Calculated properties

* Au5Cs6H [C2/m]: DFT-r2SCAN average Bader volume of Cs 41.7 Å^3, average Bader volume of Au 52.0 Å^3, average Bader volume of H 26.4 Å^3
* Rb2LiCuH4 [Fddd]: DFT-r2SCAN computed direct gap E_g^dir 2.45 eV
* Pt2PdSc4 [R-3m]: DFT-r2SCAN DOS at E_F with SOC 0.49 per eV per atom
* NiP3O9 [P-1]: r²SCAN+U spacing between the uppermost valence band and the next one of like spin 0.00 eV
* In2O3 [Pbca]: DFT-r2SCAN ∂E_g/∂p 36.4 meV/GPa, computed volumetric deformation potential of the energy gap -6.42 eV, computed derivative of the smallest direct gap with respect to ln V -6.22 eV, inverse volume compressibility 176 GPa [observed: bulk modulus 189 GPa (powder, synchrotron XRD in a diamond anvil cell)]
* Sn2AuPdLa [P21/m]: DFT-r2SCAN ε_2 at 0.5 eV excluding the intraband (Drude) term 73, ε_2 at 0.75 eV excluding the intraband (Drude) term 37, ε_2 at 1 eV excluding the intraband (Drude) term 22, ε_2 at 1.25 eV excluding the intraband (Drude) term 19, ε_2 at 1.5 eV excluding the intraband (Drude) term 24, ε_2 at 2 eV excluding the intraband (Drude) term 18
* Ce5Al [P6/mmm]: DFT-r2SCAN N_5d(E_F) of Ce in states/(eV·Ce atom) 0.57, N_4f(E_F) of Ce in states/(eV·Ce atom) 1.48, N_3p(E_F) of Al in states/(eV·Al atom) 0.14
* NbNaO3 [Pna21]: DFT-HSE06 computed E_gap 3.88 eV [observed: NbNaO3 (orthorhombic perovskite, Pbcm): band gap 3.45 eV]